Formula, Space group, System, experiment, Method, Remark, Result
"GaAs, doped with 10^20.4 cm⁻³ Zn and 10^15 cm⁻³ O, grown at 475 °C with anion share 0.9", -, -, -, VASP (PBEsol with hybrid band edges), -, log10 of the holes per cm³ 19.95; log10 of the compensating charge per cm³ 19.79; supersaturation 0.383 eV
CaLaAgSi2 (010) surface, Cmcm, -, -, r2SCAN, -, surface energy 0.55 J/m²
Li2WO4 (lithium tungsten oxide), I-42d, -, -, r2SCAN, -, electron self-trapping energy 1.17 eV; depth of the self-trapped electron's level 2.60 eV
⅔ F + ⅓ Cl on the Si face of 3C-SiC(111) at +2% strain, -, -, -, PBEsol, -, grafting energy -0.962 eV per site
GdCo2Ni2B (001) surface, Cmm2, -, -, RPBE, -, adsorption energy of N by RPBE -0.51 eV
Rb3TlAs2, Ibam, -, -, r2SCAN+rVV10, -, volume 36.9 Å³ per atom
Pr6Pd13Zn4, Im-3m, H interstitial (H_i), -, r2SCAN, 4f moments left out, binding energy of one added H atom 0.23 eV; volume that one added H atom takes up 1.9 Å³; change of the cell's net moment with one H atom added 0.00 μB
LiTh2CCl2, P-3m1, -, -, r2SCAN, -, formation energy -1.43 eV per atom
AcPtIn (11-21) surface, P-62m, -, -, RPBE, -, barrier to splitting gaseous H2 in RPBE 0.34 eV; transition-state energy for splitting H2 in RPBE 0.34 eV; energy of H2's fragments side by side in RPBE -0.16 eV
Sr2NiWO6, I4/m, -, volume = 12.22 Å³/atom (diffraction), r2SCAN+U, -, volume 12.3 Å³ per atom
CdCl2, C2/m, -, -, r2SCAN+D4, -, "holes' least distance to the next band, among the states near their edge 0.00 eV; hole mass in the lightest direction 1.81 mₑ; hole mass in the heaviest direction 3.96 mₑ; holes' distance to the next band at their edge 0.24 eV"
NaTe2O4Cl, P4/mmm, -, -, r2SCAN+rVV10, -, net magnetic moment 0.00 μB per atom
Cu Σ5(310) STGB with C segregation, -, -, -, VASP (PBEsol), -, work of separation 2.91 J/m²; segregation energy -0.782 eV per solute; segregation energy of the least bound solute -0.782 eV; boundary expansion 0.524 Å
LaIrAgGe2, P4/nmm, -, -, r2SCAN, -, theoretical band gap 0.00 eV
Al dissolved in Cu at 620 °C, -, -, -, VASP (PBE), -, exchange barrier 0.582 eV; solute's relaxation volume 3.19 Å³; activation energy of the solute's diffusion 1.85 eV; log10 of the solute's D in cm²/s -12.21
CH3Cl, -, -, -, our DFT code (PBE-D3), -, lattice energy 33.9 kJ/mol; molar volume 36.2 cm³/mol; density 1.40 g/cm³
Sc3Cu4Ge4, Immm, -, -, r2SCAN, -, volume 15.7 Å³ per atom
Ho3NiBi3, I-4m2, -, -, r2SCAN, 4f moments left out, net magnetic moment 0.00 μB per atom
CuBr doped to 10^16.5 cm⁻³ with sodium and grown at 340 °C with the anion chemical potential a fraction 1 of the way from the anion-poor to the anion-rich limit, -, -, -, VASP (PBEsol with hybrid band edges), -, log10 of the holes per cm³ 16.28; acceptor level 0.238 eV; log10 of the compensating charge per cm³ 20.01; log10 of the solubility per cm³ 18.89; supersaturation -0.291 eV
As in Si(001) under +0.5% strain exposed to Ga at Δμ_Ga = −0.28 eV, -, -, -, VASP (PBE), -, surface energy 1.10 J/m²; clearing potential -0.572 eV; distance to a phase boundary 0.29 eV; segregation energy -0.731 eV
YWN3, R3c, -, -, r2SCAN, -, volume 12.2 Å³ per atom
HfZrAl4, P63mc, -, -, r2SCAN, -, volume 17.3 Å³ per atom
Tl3AsSe3 (thallium arsenic selenide), R3m, -, -, r2SCAN, -, formation energy -0.38 eV per atom
Ac2CoRu3B4, C2, -, -, r2SCAN, -, density 9.39 g/cm³; energy above competing phases 13 meV/atom; cohesive energy 6.01 eV/atom; states at Fermi level 0.31 per eV per atom